DFT results

1. LiO [P42/mnm], at 5 GPa: DD-RSH-CAM computed Eg 8.85 eV; vs measured: LiO (P63/mmc) at ambient pressure: optical gap = 3.0 eV (powder, 295 K, UV/Vis diffuse reflectance)
2. HgTe [P3221], +2.4% shear strain between [11-20] and [0001]: r2SCAN0 computed Eg 2.09 eV; vs measured: unstrained HgTe (zincblende, F-43m): band gap = 0.0 eV (298 K, zero-gap, direct)
3. Ge3SiO8 [C2/m]: r2SCAN computed Eg 3.12 eV
4. LiMgH3 [R3c]: r2SCAN computed Eg 4.69 eV